Simulation summary

* AlBiO$_3$ (R3m), P = 7.5 GPa: DFT (PBE) average volume per atom 10.8 Å³/atom
* SnSiGe$_2$ (P6$_3$mc), -0.8% (0001) biaxial strain: GFN1-xTB (tight binding) average volume per atom 25.5 Å³/atom
* IrPdSi4 (R-3m), at 2 GPa: r2SCAN meta-GGA average volume per atom 15.4 Å³/atom
* Al$_5$Cu$_3$Co$_2$ (P4/mmm): r2SCAN meta-GGA average volume per atom 12.3 Å³/atom
* LaB2C2 (P4/mbm), +1% uniaxial strain along [110]: PET-OMAD-S (machine-learned potential) average volume per atom 11.5 Å³/atom [measured: unstrained LaB2C2 (P4/mbm): volume = 11.55 Å³/atom (diffraction)]
* HfN (F$\bar{4}$3m), +1.2% (001) biaxial strain: DFT (PBE) average volume per atom 14.8 Å³/atom [measured: unstrained HfN (Fm-3m): volume = 11.53 Å³/atom (diffraction)]
* ε-FeSi (P213): DFT-LDA average volume per atom 10.5 Å³/atom
* Hf2Sn2SeS7 (P1), +0.5% biaxial strain in the (001) plane: PET-MAD-S 1.6 (machine-learned potential) average volume per atom 21.0 Å³/atom
* pyrite-type PtSb2 (Pa-3), +2% biaxial strain in the (001) plane: DFT (PBE) average volume per atom 24.1 Å³/atom [measured: unstrained PtSb2 (Pa-3): volume = 22.28 Å³/atom (diffraction)]
* Ga3AlN4 (Pm): PBE+D3 average volume per atom 11.4 Å³/atom
* epsilon-InAu$_3$, +1.6% strain applied along the [100] axis: PET-MAD-S 1.6 (machine-learned potential) average volume per atom 18.7 Å³/atom [measured: unstrained InAu3 (Pmmn): volume = 17.98 Å³/atom (diffraction)]
* monoclinic BiBaO$_3$ (C2/m): RPBE average volume per atom 18.1 Å³/atom [measured: volume = 16.35 Å³/atom (diffraction)]